rVV10 gives SnCdSeTe [P6_3mc, No. 186] an atomic volume of 34.5 Å3/atom.
PBEsol predicts that BaSrCl4 [R-3m] has an enthalpy of formation of -2.61 eV per atom.
r²SCAN gives CaZnSn [P63mc] an atomic volume of 23.6 Å3/atom. When CaZnSn (P63mc) is measured, the volume is 23.86 Å³/atom (diffraction).
PBEsol gives Y2GaGe [Amm2, No. 38] a νH of 0.215, a longitudinal sound speed in the polycrystalline material of 5.171 km s⁻¹, an isotropic aggregate VS of 3.116 km s⁻¹ and an elastic-constant Debye temperature TD of 363.2 K.
TM predicts that Mn4Co4BiSb3 [P-43m, No. 215] has a D(E) averaged from about 0.4 eV below to about 0.4 eV above EF of 0.660 states/eV per atom, a near-EF spin polarization of 59.45 % and a highest spin magnetic moment among all atomic sites of 3.294 μ_B.
PBEsol+SOC predicts that CaScCu2Al2 [P-3m1, No. 164] has a D(E) averaged from about 0.2 eV below to about 0.2 eV above EF of 0.491 states/eV per atom.
SevenNet-0 (machine-learned potential) gives ZnCdSe2 [Cmmm] a highest zone-center phonon frequency of the computed cell of 203.2 cm-1 and a mixing enthalpy with respect to P42/mnm CdSe and P42/mnm ZnSe of 7.089 meV atom⁻¹.
SevenNet-0 (machine-learned potential) gives VMo2 [C2/m, No. 12] an enthalpy of formation of -0.09 eV per atom.